Cs2TeO4 (I4/mmm) by PBEsol → elastic Debye temperature 275.8 K
trilithium arsenide (Li3As) (Pm-3n) by PBEsol → volume 14.4 Å³ per atom [observed: Li3As (P63/mmc): volume 16.27 Å³/atom (diffraction)]